Formula & Space group & System & Theory & Remark & Result & expt. \\
\hline
InGaAsSb & P-4m2 & - & SOGGA11-X & - & calculated smallest direct gap 1.640 eV & - \\
barium molybdenum oxide BaMoO$_4$ & P2$_1$/m & - & PBEsol & - & volume 16.8 Å³/atom & BaMoO4 (I41/a): volume 16.67 Å³/atom (298 K, diffraction) \\
Ga$_4$P$_3$Sb & I$\bar{4}$2m & - & rev-vdW-DF2 & doubtful: it includes the strain energy of another functional's geometry & energy of formation -0.30 eV/atom & - \\
Al$_5$P$_2$AsSb$_2$ & R3m & -2% biaxial strain in the (0001) plane & r²SCAN & - & lattice constant a 4.013 Å; lattice constant c 50.87 Å; density 3.619 g/cm³; mean distance to the nearest neighbour 2.449 Å; shortest distance from Al to its first shell of neighbours 2.370 Å; longest distance from Al to its first shell of neighbours 2.653 Å & - \\
hafnium zirconium sulfide Hf$_3$ZrS$_2$ & P$\bar{3}$m1 & - & r²SCAN+SOC & - & calculated band gap 0.00 eV & - \\
Na$_3$AgBr$_3$I & Cm & - & r²SCAN & - & static permittivity 4.3 & - \\
gold tantalum selenide Au$_3$TaSe$_4$ & P$\bar{4}$3m & - & GW (G₀W₀@r²SCAN) & - & calculated smallest direct gap 1.523 eV & - \\
tetragonal YNbO4 & I41/a & - & HISS & - & calculated band gap 6.40 eV & YNbO4 (monoclinic fergusonite, C2/c): band gap 4.55 eV (powder, UV-vis diffuse reflectance) \\
cadmium beryllium sulfide Cd$_4$BeS$_5$ & I$\bar{4}$m2 & - & PBEsol & - & volume 22.3 Å³/atom & - \\
Hf2RhPt3 & P4mm & - & HISS & without LO-TO splitting & top optical phonon 189 cm-1 & - \\
magnesium zinc oxide Mg$_3$ZnO$_4$ & Pmmm & at 8 GPa & HSE06 & - & calculated band gap 5.13 eV & - \\
La$_2$Zr$_2$O$_5$Te$_2$ & I4/mmm & at 12 GPa & r²SCAN+rVV10 & - & calculated smallest direct gap 0.910 eV & - \\
YCoP2 & I-4m2 & - & r²SCAN & - & energy of formation -1.04 eV/atom & - \\
titanium tin selenide TiSn$_2$Se$_6$ & C2/m & - & r²SCAN+rVV10 & - & volume 25.2 Å³/atom & - \\
PtPO$_2$F$_6$ & Cmmm & - & PBEsol+SOC & - & largest spin moment on one atom 0.355 μB; largest orbital moment on one atom, in size 0.357 μB & - \\
Cd$_6$SeS$_3$Te$_2$ & C2 & - & r²SCAN+D4 & - & hole mass (harmonic mean over directions) 0.272 m_e; energy of mixing from Cd3Se2Te and Cd3S2Te in the I-4m2 structure 1.092 meV/atom & - \\